r2SCAN meta-GGA gives LaNi₂P₂ [I4/mmm, No. 139] a volume per atom of 16.0 Å³/atom. In the lab, it shows a volume of 15.47 Å³/atom (diffraction).
r2SCAN meta-GGA gives ScNbSi [P4/nmm] a volume per atom of 18.6 Å³/atom.
r2SCAN meta-GGA gives La₉Pt₂₆B₁₀ [I4mm, No. 107] a volume per atom of 16.7 Å³/atom.
r2SCAN meta-GGA predicts that W₃CrTc₈Si₄ [Pm3̄m, No. 221] has a volume per atom of 13.8 Å³/atom.
r2SCANh gives Zn₁₅PdTe₁₅ [Pmn2₁, No. 31] a volume per atom of 28.0 Å³/atom.
r2SCAN meta-GGA predicts that BiNbO4 [P2/c] has a volume per atom of 13.2 Å³/atom. When BiNbO4 (P-1) is measured, the volume is 13.55 Å³/atom (diffraction).
r2SCAN+rVV10 gives NiAs-type ScTe [P63/mmc] a volume per atom of 25.3 Å³/atom.
r2SCAN meta-GGA predicts that Th₂Pd₆Ge [Fm3̄m, No. 225] has a volume per atom of 19.1 Å³/atom.
r2SCAN+U predicts that NdCuO3 [R-3c] has a volume per atom of 11.2 Å³/atom.
HSE06 hybrid DFT predicts that Ba₄O(O₂)₃ [P4mm, No. 99] has a volume per atom of 17.9 Å³/atom.
r2SCAN+rVV10 predicts that SnGe₂S₃ [P2₁/m, No. 11] has a volume per atom of 22.2 Å³/atom.
r2SCAN meta-GGA predicts that Ta₆Au₅C₄ [P3m1, No. 156] has a volume per atom of 14.4 Å³/atom.